Formula & Symmetry & System & measured & Functional & Remark & Result \\
\hline
AgAu₃In₂ & #12 & at 2 GPa & - & DFT (r2SCAN) & - & lattice parameter a 9.379 Å; unit-cell parameter b 5.154 Å; lattice parameter c 5.664 Å; theoretical density 13.39 g/cm³; avg. NN distance r_NN 2.775 Å; minimum distance from Au to its nearest neighbors 2.751 Å \\
H₈Li₂TiZn & #2 & - & - & PET-OMat-S (machine-learned potential) & doubtful: it relaxed to a cell whose proportions differ from the given one's by over 8% & heat of formation -0.18 eV per atom \\
AlInO₆Zn₃ & #160 & +1.5% uniaxial strain along [11-20] & - & DFT (PBE) & - & lattice parameter c 41.74 Å; theoretical density 5.461 g/cm³; avg. NN distance r_NN 1.975 Å; minimum distance from In to its nearest neighbors 2.197 Å; maximum distance from In to its first-shell neighbors 2.217 Å; mean transverse normal strain -0.493 % \\
ordered Hf₀.₅Zr₀.₂₅Ti₀.₂₅O₂ & #25 & -1% biaxial strain in the (001) plane & - & DFT (PBE) & - & maximum distance from Zr to its first-shell neighbors 2.150 Å; lattice strain Δd/d_0 of the (001) planes 1.578 % \\
CoNiSi4 & P4/mmm & -2% uniaxial strain along [001] & - & PET-OMat-S (machine-learned potential) & - & cell volume per atom 12.9 Å^3/atom \\
Cr₂NiO₄ & #227 & +4.5% biaxial strain in the (001) plane & unstrained Cr2NiO4 (Fd-3m): volume = 10.24 Å³/atom (302 K, diffraction) & rigid-ion Morse (force field) & - & cell volume per atom 10.8 Å^3/atom \\
Ge₃SrZn₆Zr & #174 & - & - & DFT (PBEsol) & - & theoretical density 6.780 g/cm³; avg. NN distance r_NN 2.597 Å; lattice parameter a 7.478 Å; lattice parameter c 3.990 Å; average of the 9 shortest interatomic distances from the Zr site 2.924 Å \\
Ca₂OS & #123 & - & - & r²SCAN+rVV10 & - & electron band mass 0.41 m0 \\
rutile-type O₂Si & - & - & optical gap = 8.75 eV (single crystal, 290 K, optical absorption threshold) & DFT (r2SCAN) & - & calculated E_g 6.37 eV \\
In2AlNSb2 & P3m1 & - & - & DFT (PBEsol) & - & theoretical density 5.559 g/cm³; avg. NN distance r_NN 2.376 Å; lattice parameter a 4.133 Å; lattice parameter c 10.38 Å; average of the 4 shortest interatomic distances from the N site 2.289 Å \\
HgI₂ & - & two-dimensional (2D) nanosheet, on the lattice of CdI2 & - & DFT (r2SCAN) & - & ionization potential (IP) 6.39 eV \\
AgAuGa₂ & #225 & at 12 GPa & - & DFT (PBE) & - & lattice parameter a 6.357 Å; theoretical density 11.49 g/cm³; avg. NN distance r_NN 2.752 Å; minimum distance from Ag to its nearest neighbors 2.752 Å; maximum distance from Ag to its first-shell neighbors 2.752 Å; volume strain ε_V -11.43 % \\
CHfN₃Ti₃ & #38 & - & - & DFT (PBEsol) & - & density of electronic states g(E) within roughly 0.2 eV on either side of the Fermi level 0.337 states/eV per atom \\
S₈SiTi₃ & #12 & - & - & DFT (PBEsol) & - & cell volume per atom 17.7 Å^3/atom \\
HfN₃TiZr & #164 & P-3m1 order with 33% unlike pairs & - & DFT (PBE) & - & density of electronic states g(E) within roughly 0.4 eV on either side of the Fermi level 0.338 states/eV per atom \\
SSeZr & - & two-dimensional (2D) nanosheet & - & rSCAN & - & calculated lowest direct band-gap energy E_dir 1.520 eV \\
SnTiS2Se2 & - & sheet & - & hybrid DFT (HSE06) & - & calculated E_g 0.00 eV \\
Ruddlesden–Popper O₇Sr₃Ti₂ & - & -2% biaxial strain in the (001) plane & unstrained O7Sr3Ti2 (Ruddlesden-Popper n=2, I4/mmm): a = 3.899, c = 20.308 Å & DFT (PBE) & - & lattice parameter a 3.856 Å; lattice parameter c 20.77 Å; theoretical density 5.061 g/cm³; avg. NN distance r_NN 2.112 Å; minimum distance from O to its nearest neighbors 1.928 Å; maximum distance from O to its first-shell neighbors 2.027 Å \\
CrFeB8 & P2/m & +1.5% uniaxial strain along [100] & - & MACE-MPA-0 (machine-learned potential) & - & cell volume per atom 7.4 Å^3/atom \\
C₇Ge₅ & #8 & - & - & DFT (PBEsol) & - & cell volume per atom 12.2 Å^3/atom \\
Ga5AlP6 & Cm & - & - & DFT (PBEsol) & - & hole effective mass (harmonic mean over directions) 0.221 m0 \\
ordered Si₀.₅Ge₀.₅ & #187 & +0.8% biaxial strain in the (10-10) plane & Si0.5Ge0.5 (alloy, amorphous): optical gap = 1.43 eV (film, hydrogenated a-Si,Ge:H, about 50 at.% Ge, magnetron sputtered, Tauc plot) & vdW-DF-cx & - & calculated E_g 0.00 eV \\
MnPS3 & C2/m & +2.25% uniaxial strain along [010] & - & rev-vdW-DF2 & - & magnetization M 0.00 μ_B/atom \\
N₆TiZr₅ & #47 & - & - & DFT (PBEsol) & - & lattice parameter a 3.178 Å; unit-cell parameter b 4.508 Å; lattice parameter c 9.560 Å; theoretical density 7.128 g/cm³; avg. NN distance r_NN 2.229 Å \\